Calculated properties

Crystal, Space group, Case, Theory, Remark, Result, expt.
BaSrTi2O6, I4mm, -, HSE06, -, computed direct gap Eg^dir 3.38 eV; computed Eg (with SOC) 3.38 eV; volumetric mass density 5.59 g/cc; energy above the convex hull of competing phases 9 meV/atom, "Ba0.5Sr0.5TiO3 (alloy, Pm-3m): optical gap = 3.96 eV (film); BaSrTi2O6 (alloy, Pm-3m): smallest direct gap = 3.96 eV (film, optical transmittance)"
antifluorite Na2O(111) surface, -, -, the study of adsorption in HSE06+D4 (starting from r2SCAN's structures), at this coverage, H adsorption energy (HSE06+D4) -0.36 eV, -
ordered AgIn0.5Ga0.5O2, "P-3m1, no. 164", point defect Vac(O)[0], r2SCAN, -, change in net magnetic moment per vacancy 0.00 μB, -
MgIn2GeN4(010) surface, "Pmn21, no. 31", -, r2SCAN, -, specific surface energy 1.59 J/m², -
cubic GaAs, -, point defect K(Ga), "r2SCAN, against HSE06's band edges", -, acceptor ionization energy 0.54 eV; depth of the deepest CTL from the closest band edge 0.58 eV, -
La3Ni3Zn, "Cmcm, no. 63", -, r2SCAN+rVV10, -, atomic volume 20.7 Å³/atom, -
AuInSe2, Fdd2, -, HSE06, -, computed band gap 2.13 eV, -
ScV2O6(100) surface, "C2/m, no. 12", on: cation, r2SCAN+U, -, adsorption energy of H2O at a cation site -1.09 eV; adsorption energy of NH3 at a cation site -1.27 eV; H2O adsorption energy minus NH3 adsorption energy on a metal/metalloid cation 0.19 eV, -